Simulation summary

Ta2W2Se5Te3 (space group P3m1, No. 156) was studied in rev-vdW-DF2, where its ΔEf equals -0.46 eV atom⁻¹.
Within PBE+D3(BJ), cubic perovskite lanthanum aluminum oxide (+1.5% biaxial strain in the (111) plane) is found to have a me* of 0.58 mₑ.
Within GGA-PBEsol, Cu2O (space group Pn-3m) (+0.75% biaxial strain in the (001) plane) is found to have a softest optical mode frequency at q = 0 (negative if unstable) of 64.20 cm-1.
monoclinic aluminium niobate (-0.5% uniaxial strain along [100]) was studied in HSE06@PBE, where its calculated bandgap energy equals 5.63 eV.
Within PBE+D3(BJ), H2Sb2TiO6 (space group P-3m1, No. 164) (on the lattice of H2Sb2ZrO6) is found to have a calculated smallest direct gap of 2.164 eV.
the barium bismuth tantalum oxide Ba2BiTaO6 (space group Amm2, No. 38) was studied in HSE06@PBE, where its calculated bandgap energy equals 1.69 eV. Experimentally, Ba2BiTaO6 (R-3) has a band gap of 3.2 eV (film, 40 nm, optical absorption).
Within PET-OMat-S (machine-learned potential), the yttrium scandium indium nitride YScInN3 (space group P3m1, No. 156) is found to have a G_VRH of 91.78 GPa, a polycrystalline Young's modulus (Hill) of 231.6 GPa, an elastic tensor component C11 of 316.1 GPa, an elastic tensor component C12 of 99.42 GPa, an elastic tensor component C13 of 80.88 GPa and an elastic tensor component C33 of 306.1 GPa.
PbHfS3 (space group Pnma) (-1.5% uniaxial strain along [010]) was studied in HSE06@PBE, where its calculated smallest direct gap equals 2.362 eV.
Ge2InSbTe5 (space group P3m1, No. 156) was studied in DFT-LDA, where its volume per atom equals 28.3 Å³ per atom.
Mn6SnGeC2 (space group P4/mmm, No. 123) was studied in r²SCAN, where its maximum local spin moment equals 2.862 μB.
A sheet of Zn2NBr was studied in GGA-PBE (remark: doubtful), where its E_vac − E_VBM equals 4.25 eV.
Within GGA-PBEsol, NbZrO4 (space group P4/mmm) (+1.2% uniaxial strain along [110]) is found to have a mean density of states in a window of roughly ±0.2 eV centred on EF of 0.718 states/eV per atom, an energy difference ΔE with respect to the unstrained lattice of 1.936 meV atom⁻¹ and a uniaxial stress σ (positive in tension) of 5.040 GPa.
Within GGA-PBE, SnSi2Ge3 (space group Cm, No. 8) (Imm2 order) is found to have a calculated bandgap energy of 0.22 eV.
HfZr2Nb2N5 (space group I4mm) (at 20 GPa) was studied in MS2, where its mean density of states in a window of roughly ±0.2 eV centred on EF equals 0.316 states/eV per atom.
Within GGA-PBE, CdZnSe2 (space group P3m1) is found to have an orientationally averaged effective hole mass (harmonic average) of 0.203 mₑ.
Within mBJ, Al4P3As (space group I-42m, No. 121) is found to have a me* of 0.35 mₑ.
SrMnSbF (space group P4/nmm, No. 129) was studied in RPBE, where its magnetic moment per atom equals 0.00 μB/atom.
Sb2Se2Te (space group R3m, No. 160) (+2% biaxial strain in the (0001) plane) was studied in PBE+D3(BJ), where its volume per atom equals 28.3 Å³ per atom. As measured, unstrained Sb2Se2Te (R3m) has a volume of 28.79 Å³/atom (diffraction).
Within GFN1-xTB (tight binding), willemite-II silicon nitride (at 16 GPa) is found to have a calculated bandgap energy of 4.80 eV. As measured, Si3N4 (amorphous) at ambient pressure has a band gap of 5.0 eV (298 K).
A nanosheet of WSTe (+0.5% biaxial strain in its plane) was studied in GGA-PBE, where its softest optical mode frequency at q = 0 (negative if unstable) equals 149.1 cm-1.
hexagonal hafnium diboride was studied in GGA-PBE (remark: without LO-TO splitting), where its highest-frequency Γ mode without LO–TO splitting equals 805 cm-1.
Within GGA-PBEsol, the mercury zinc telluride HgZn2Te3 (space group P6_3mc, No. 186) (remark: without LO-TO splitting) is found to have a highest-frequency Γ mode without LO–TO splitting of 195 cm-1.
caesium hexafluorosilicate (Cs2SiF6) (space group Fm-3m, No. 225) (at 5 GPa) was studied in GGA-PBEsol, where its volume per atom equals 16.3 Å³ per atom. In the lab, Cs2SiF6 (Fm-3m) at ambient pressure shows a volume of 19.52 Å³/atom (diffraction).
Within r²SCAN, the zirconium niobium nitride ZrNbN2 (space group P4/mmm, No. 123) (+1.2% biaxial strain in the (001) plane) (remark: doubtful) is found to have an energy difference ΔE with respect to the unstrained lattice of 6.342 meV atom⁻¹.
the magnesium cadmium zinc selenide MgCd2ZnSe4 (space group P1, No. 1) was studied in GGA-PBEsol, where its me* equals 0.09 mₑ.
the silver antimonide Ag2Sb (space group R-3m, No. 166) was studied in PET-OMAD-S (machine-learned potential), where its ΔEf equals 0.15 eV atom⁻¹.
the Pd-Co-Ni compound PdCoNi6 (space group R-3m, No. 166) (at 5 GPa) was studied in PET-OMat-S (machine-learned potential), where its volume per atom equals 11.2 Å³ per atom.
Within revPBE+D3, In3PSb2 (space group Imm2, No. 44) is found to have a volume per atom of 32.4 Å³ per atom.
Al5NP2As2 (space group R3m, No. 160) was studied in MACE-MPA-0 (machine-learned potential), where its ΔEf equals -0.53 eV atom⁻¹.
Zr8Si7Ge (space group C2/m, No. 12) was studied in r²SCAN, where its mean density of states in a window of roughly ±0.4 eV centred on EF equals 0.393 states/eV per atom.
Within HSE06@PBE, Al8Te3Se3S2 (space group P3m1, No. 156) (on the lattice of Ga8Te3Se3S2) is found to have a calculated bandgap energy of 1.35 eV.
Within GGA-PBEsol, TaWTi2N4 (space group P3m1) is found to have a unit-cell edge length a of 2.878 Å, a unit-cell parameter c of 22.14 Å, a crystal density of 10.80 g/cc, a ⟨dNN⟩ of 2.152 Å, a min. Ta–1NN distance of 2.198 Å and a maximum first-shell bond length around tantalum of 2.222 Å.